Formula	Space group	Theory	Remark	Energy of formation [eV per atom]	observed
Al5P4As	Imm2	PBEsol	-	-0.54	-
Sr2LaFe2RuO9	P-3m1	SOGGA	-	-2.13	-
half-Heusler NbIrSn	-	RPA@r2SCAN	-	-0.61	-
Cs2MgGeCl6	Fm-3m	r2SCAN	-	-1.85	-
HfAuGa	F-43m	r2SCAN-L	-	-0.45	-
Ti3Mo3AgAl	R3	r2SCAN+D3(BJ)	-	-0.08	-
NaMoTl2F6	Fm-3m	PBEsol	-	-2.15	-
GaIn3As4	P2/m	LDA	doubtful: it includes the strain energy of another functional's geometry	-0.02	-
Si2STe3	Cm	SCAN+rVV10	-	-0.18	-
ZnSnTe2	R-3m	LDA	-	-0.19	-
Be2Zn2STe3	Pmm2	AM05	doubtful: it includes the strain energy of another functional's geometry	-0.42	-
B1 TaC	-	r2SCAN-L	-	-0.68	formation enthalpy -144.1 kJ/mol, or -0.7467 eV/atom (298 K)
Mg2PtAg	P4/mmm	HSE06	doubtful: it includes the strain energy of another functional's geometry	-0.58	-
Li2Ag2SeTe	P-6m2	N12	-	-0.38	-
NaCaCdP	F-43m	PET-OMAD-S (machine-learned potential)	-	-0.39	-
MgPb2S2Se	Immm	PBEsol	-	-0.79	-
RhTaO4	I41md	LDA	-	-2.33	-
BaMgC2O6	R-3	BLYP	-	-2.28	BaMgC2O6 (R-3c): formation enthalpy -2351 kJ/mol (298.15 K, temperature dependence of the solubility product)
Hf2ZrTiO8	Cmmm	N12	-	-3.32	-
RbMgH3	R-3m	PBEsol	-	-0.27	-
BaBiPO6	P312	r2SCAN+D3(BJ)	-	-1.96	-
HfTiTa4	F-43m	BEEF-vdW	-	0.21	-
NbW2CN2	Cm	BEEF-vdW	-	-0.47	-
Hf4N4At3Br	Fmm2	rVV10	-	-1.52	-